Crystal & Symmetry & Case & Method & Remark & Result & lab value \\
\hline
AgGa5S8 & P-42m & - & derived from AMSET without the carriers' screening of phonons (r2SCAN's bands fitted to HSE06's, with spin-orbit coupling), and from the phonons' Boltzmann equation (r2SCAN) & - & peak p-type ZT at 600 K with the lattice thermal conductivity scaled from 300 K 0.24 & - \\
LiVS2 & P31m & no spin & r2SCAN+rVV10 & - & volume per atom 14.8 Å^3/atom & LiVS2 (P-3m1): volume 15.19 Å³/atom (diffraction) \\
LiCu2Sb & I4/mmm & - & DFT-r2SCAN & - & volume per atom 15.0 Å^3/atom & - \\
Ti3TaFe2NiIrAs4 & Pmm2 & - & DFT-r2SCAN & - & calculated band gap 0.62 eV & - \\
Si29C31 & Cm & - & r2SCAN, of the electrons alone, at long wavelengths & - & refractive index 2.582; optical birefringence 0.037 & - \\
Co7ZnB4 & Pmm2 & - & DFT-r2SCAN & - & E_f -0.11 eV/atom & - \\
Bi2CdSe4 & Fd-3m & - & DFT-r2SCAN & - & net spin moment 0.00 μB per atom & - \\
SrFe2Al4Si2 & P4/mmm & - & DFT-r2SCAN & - & crystallographic density D_x 4.14 g/cm3; energy relative to competing phases 102 meV per atom; cohesion energy 4.10 eV/atom; Fermi-level density of states 0.36 per eV per atom & - \\
D019 Co3Pt & P63/mmc & - & DFT-r2SCAN & - & volume per atom 12.0 Å^3/atom & - \\
LiMnRu8 & P-6m2 & - & DFT-r2SCAN & - & volume per atom 13.6 Å^3/atom & - \\
La2Sn2O7 & Fd-3m & wavelength: 213, thickness: 1200, diameter: 40, bias: 3, gap: HSE06, bands: semilocal & HSE06, with r2SCAN's spin-orbit correction & - & calculated bandgap of the photodiode absorber 4.47 eV & - \\
NaIn5Te6 & P-3m1 & - & r2SCAN+rVV10 & - & shear modulus of elasticity 19 GPa; Young modulus 51 GPa & - \\
magnesium orthosilicate & P-3m1 & - & DFT-HSE06 & - & κ_L along a at 300 K (HSE06, BTE) 5.09 W/m-K; b-axis lattice thermal conductivity at 300 K (HSE06, phonon BTE) 5.09 W/m-K; c-axis lattice thermal conductivity at 300 K from the Boltzmann transport equation with HSE06 12.83 W/m-K; phonon mean free path at 50% cumulative lattice thermal conductivity at 300 K (BTE, HSE06) 15.3 nm; direction-averaged LTC in the isotopically pure limit at 300 K (phonon BTE at the HSE06 level) 7.83 W/m-K; fractional four-phonon scattering rate Γ_4/Γ_tot of heat-carrying phonons at 300 K from the HSE06 Boltzmann transport equation (BTE) 8.0 % & Mg2SiO4 (forsterite, Pnma): thermal conductivity 3.3 W/(m K) (ceramic), thermal conductivity 3 W/(m K) (ceramic, approximate typical value) \\
Ca3BSb & Pm-3m & - & DFT-r2SCAN & - & volume per atom 27.1 Å^3/atom & - \\
ZrNi2Be3 & P6/mmm & - & r2SCAN+rVV10 & - & bulk elastic modulus 165 GPa & - \\
BaBOF3 & P21/c & element: B, hole: whole & DFT-r2SCAN & - & energy separation from the first inflection point to the first maximum 0.4 eV & - \\
ScHf3C4 & R-3m & - & r2SCAN, from the Fermi surface & - & directionally averaged Drude plasma energy 4.43 eV & - \\
Be3Si2O7 & P21 & - & DFT-r2SCAN & - & net spin moment 0.00 μB per atom & - \\
Cs8HgTl4In6 & R3c & - & r2SCAN+rVV10 & - & volume per atom 44.9 Å^3/atom & - \\
A15 Nb3Ga & - & - & DFT-r2SCAN & - & shear modulus of elasticity 42 GPa; Young modulus 116 GPa & - \\
Cu2PtSc3O6 & P-3m1 & - & r2SCAN, for the best-conducting or the mean polarisation & above a zero of ε1 at 1.05 eV that is too damped to count & lowest plasmon energy ħω_p (highest-conductivity or averaged polarization) 12.19 eV & - \\
Y3C & Immm & - & rev-vdW-DF2 & - & volume per atom 25.0 Å^3/atom & - \\
tolovkite (IrSbS) & - & (211) surface & r2SCAN+D4 & may be polar & surface energy γ 1.80 J/m2 & - \\
2H-tin(IV) sulfide & P-3m1 & - & HSE06+D3 & - & volume per atom 21.8 Å^3/atom & - \\